GaAuBi2 (space group R3m) / N12-SX / calculated band gap: 0.00 eV
Hf3Pb (space group Cmcm) / PBEsol / incompressibility: 114 GPa
CaHg3F8 (space group Pm-3m) / r2SCAN / transverse wave speed c_T in a polycrystalline solid: 1.784 km s⁻¹ / θ_D from the mean sound velocity: 248.1 K
monoclinic fergusonite lutetium niobate, -1% (001) biaxial strain / HSE06 / atomic volume: 11.8 Å3/atom
NiZrO3 (space group R-3) / r2SCAN / largest on-site spin moment: 1.687 Bohr magnetons
HfSeTe (space group P3m1), +2% (0001) biaxial strain / optB88-vdW / lowest zone-centre optic mode frequency (negative when imaginary): 84.56 cm^-1
PtCu3 (space group R-3m) / PBEsol / lowest zone-centre optic mode frequency (negative when imaginary): -45.02 cm^-1
PbCdCu2S2Se2 (space group C2), under +1.2% shear between [010] and [100] / PET-MAD-S 1.6 (machine-learned potential) (remark: without LO-TO splitting) / maximum zone-center phonon frequency (no LO-TO splitting): 284 cm^-1
Zn4BeSe3Te2 (space group Imm2), uniaxially strained by -1.5% along [010], zero transverse strain / r2SCAN / calculated minimum direct energy gap: 1.863 eV
ZrHfCa2Sb4 (space group P2/m) / HSE06 / atomic volume: 28.0 Å3/atom
ZnNiCoMn (space group F-43m) / PBEsol / incompressibility: 196 GPa
In4GaPAs4 (space group Imm2) / r2SCAN / lowest zone-centre optic mode frequency (negative when imaginary): 45.37 cm^-1
YTeBr (space group Pmmn), +1% (001) biaxial strain / r²SCAN+D3(BJ) (remark: without LO-TO splitting) / maximum zone-center phonon frequency (no LO-TO splitting): 196 cm^-1
W2HfN (space group P4/nmm) / HSE06 (remark: without LO-TO splitting) / maximum zone-center phonon frequency (no LO-TO splitting): 602 cm^-1
cinnabar-type mercury selenide, +3% (11-20) biaxial strain / r²SCAN+D3(BJ) / calculated band gap: 1.21 eV; vs experiment: unstrained HgSe (F-43m): band gap = 0.0 eV (zero-gap material)
orthorhombic strontium hydride / PBEsol / atomic volume: 14.3 Å3/atom; vs experiment: volume = 14.93 Å³/atom (293 K, diffraction)
Zn6AuCu2Nb3 (space group Cmmm) / PBEsol / E_f: -0.12 eV per atom
In4AuNi (space group P4/mmm) / PBEsol / E_f: -0.20 eV per atom
CuLuMgP2 (space group P3m1) / HSE06 / m_e*: 0.39 m_e
PdK2O3 (space group C2/m) / r2SCAN / density: 4.583 g cm⁻³ / average nearest-neighbor distance: 2.228 Å / cell parameter a: 5.702 Å / unit-cell edge length b: 9.881 Å / c: 6.300 Å / β (conventional cell): 108.2 °; vs experiment: PdK2O3 (orthorhombic): density = 3.6 g/cm³ (single crystal, X-ray density, X-ray diffraction)
BaCsBr3 (space group I4/mcm) / r2SCAN / E_f: -2.41 eV per atom
PdFe2NbTi2 (space group I4/mmm) / PBEsol / atomic volume: 13.7 Å3/atom
InHg2AgTe4 (space group I-42m) / PET-OMat-S+D3(BJ) (machine-learned potential) / lowest zone-centre optic mode frequency (negative when imaginary): 21.38 cm^-1
ZrAgAl (space group P-6m2) / LDA (VWN) / density of states within about 0.2 eV of the Fermi energy: 0.712 states/eV per atom / average v_F: 3.537 10⁵ m/s